First-principles data

HSE run on BaBe8As2P4 in Immm, no. 71 finished: calculated band gap = 0.4 eV
HSE06+D3 run on KZnInAs2 in Pnma, no. 62 finished: calculated band gap = 0.9 eV
r²SCAN run on AuCu3-type YIn3 in Pm-3m, no. 221 finished: calculated band gap = 0.0 eV [experiment: band gap 0 eV (a metal, no gap)]
DD-RSH-CAM with spin-orbit coupling run on LiYZnAs2 in P3m1, no. 156 finished: calculated band gap = 0.8 eV
HSE run on BaMgCdBiSb in P2/m, no. 10 finished: calculated band gap = 0.8 eV
HSE run on ZnPdO2 in P4_2/mmc, no. 131 finished: calculated band gap = 2.0 eV
r²SCAN run on Cs3Ca2Mo2O8(AsO4) in C2/c, no. 15 finished: calculated band gap = 3.6 eV
DD-RSH-CAM with spin-orbit coupling run on magnesium germanium nitride (MgGeN2) in I-42d, no. 122 finished: calculated band gap = 4.7 eV [experiment: MgGeN2 (Pna21): band gap 4.28 eV (film, optical transmittance)]
HSE run on GeB2O5 in P1, no. 1 finished: calculated band gap = 6.8 eV
optB86b-vdW run on MgTeSe in Pmn2_1, no. 31 finished: calculated band gap = 0.5 eV
HSE run on BaInP in Pnma, no. 62 finished: calculated band gap = 0.4 eV
HSE run on AgBe3AlO5 in R3m, no. 160 finished: calculated band gap = 3.6 eV